Within a fit to the RPA's screening (on r2SCAN's bands), cubic KAc3GeTe3 (#214) is found to have an inverse range of the screening of 1.16 Å⁻¹.
Within DFT-r2SCAN, CaYSc2SiAs (P4/nmm) is found to have a mean surface energy of the equilibrium shape of 0.85 J/m², a share of the equilibrium shape on its main form of face of 43 %, a flatness of the equilibrium shape of 1.79, an elongation of the equilibrium shape of 1, a sphericity of the equilibrium shape of 0.86 and a formation energy of a 5 nm particle of -0.764 eV per atom.
tetragonal ordered Hf0.5Zr0.5Os2Si(100) surface (#123) was studied in DFT-r2SCAN (remark: may be polar), where its surface energy equals 2.31 J/m2.
KBeSiH5 (C2/m) was studied in DFT-r2SCAN, where its formation energy equals -0.16 eV/atom.
monoclinic Mg25Al2O28 (#12) was studied in HSEsol, where its formation energy equals -2.88 eV/atom.
Within RPBE, cubic Ni3InN(100) surface (#221) (slab: large) is found to have an adsorption energy of H by RPBE of -0.20 eV, an adsorption energy of CH3 by RPBE of 0.97 eV and an adsorption energy of H less that of CH3 by RPBE of -1.17 eV.
Within r2SCAN+U, CuNiO2 (C2/m) is found to have a shear modulus of 71 GPa and a Young's modulus of 188 GPa.
The (21-1) surface of Y2GaVO6 (P21/c) (slab: large) was studied in the study of adsorption in HSE06 (starting from r2SCAN's structures), where its adsorption energy of H by HSE06 equals -0.19 eV.
Within r2SCAN+rVV10, trigonal ordered Mg0.5Cd1.5Sb4SiBr8(01-13) surface (#156) (remark: may be polar) is found to have a surface energy of 0.29 J/m2.
Within DFT-r2SCAN, orthorhombic Pt5Zn2Ge (#55) is found to have a shear modulus of 69 GPa.
cubic NaBa4B3N6 (#229) was studied in DFT-HSE06, where its calculated band gap equals 3.21 eV.
Within DFT-r2SCAN, monoclinic NiTi2S4(11-2) surface (#12) is found to have a surface energy of 0.54 J/m2.
Within r2SCAN+rVV10, monoclinic TeSe5 (#5) is found to have a density of 5.17 g/cm³, an energy above competing phases of 2 meV/atom and a cohesive energy of 2.67 eV/atom.
Within DFT-r2SCAN, orthorhombic Ta2Te2O9 (#60) is found to have a net magnetic moment of 0.00 μB/atom.
rhombohedral MnCo2Al4(0001) surface (#166) was studied in DFT-r2SCAN (remark: on (0001), next to Al and Co), where its energy of H2's fragments side by side in r2SCAN equals -0.89 eV.
Within DFT-r2SCAN, a neutral N vacancy in MgZrN2 (P3m1) is found to have a change of the net moment by a vacancy of 1 μB.
BaNb3O6 (R32) was studied in DFT-r2SCAN, where its bulk modulus equals 126 GPa.
Within r2SCAN+U, orthorhombic InNbWO6 (#46) is found to have a density of 5.68 g/cm³ and an energy above competing phases of 78 meV/atom.
Within DFT-r2SCAN, orthorhombic Hf3Sn2B3 (#74) is found to have a formation energy of -0.58 eV/atom.
monoclinic ScTa2C3 (#12) was studied in DFT-r2SCAN, where its density equals 10.74 g/cm³, its energy above competing phases equals -15 meV/atom, its cohesive energy equals 7.97 eV/atom and its states at Fermi level equals 0.23 per eV per atom.
tetragonal CdPt4S5 (#119) was studied in r2SCAN+rVV10, where its volume equals 19.5 Å³/atom.
The (110) surface of ZnCo2F6 (P42/mnm) was studied in DFT-r2SCAN, where its ionization energy equals 6.08 eV.
SrPrInS4 (Pnma) was studied in DFT-HSE06 (remark: 4f levels left out), where its calculated least direct gap equals 2.71 eV and its calculated band gap with spin-orbit coupling equals 2.66 eV.
Within DFT-r2SCAN, cubic ScIr3B (#221) is found to have a bulk modulus of 257 GPa.
Within DFT-HSE06, wurtzite-derived Zn2SbN3 (Cmc21) is found to have a calculated band gap of 1.51 eV. In the lab, Zn2SbN3 (alloy, P63mc) shows a band gap of 1.55 eV (film, 4.25 K, near-band-edge photoluminescence).
tetragonal CsLiO (#129) was studied in G0W0@r2SCAN, where its calculated band gap by G0W0 equals 3.84 eV.
Within HSE06+D3, keutschite (AgCu2AsS4) is found to have a net magnetic moment of 0.00 μB/atom.
Within DFT-PBEsol, orthorhombic YHf3N5 (#63) is found to have a net magnetic moment of 0.00 μB/atom.
monoclinic Mn2Cu (#12) was studied in DFT-r2SCAN, where its formation energy equals 0.05 eV/atom.
Within DFT-r2SCAN, Ca4MgTe3Se2 (Immm) is found to have a calculated least direct gap of 2.12 eV.
Within r2SCAN+rVV10, tetragonal Ti16N17(001) surface (#87) is found to have a surface energy of 1.76 J/m2.
Within DFT-r2SCAN, the (10-1) surface of Ti2BN (P21/m) is found to have a surface energy of 2.54 J/m2.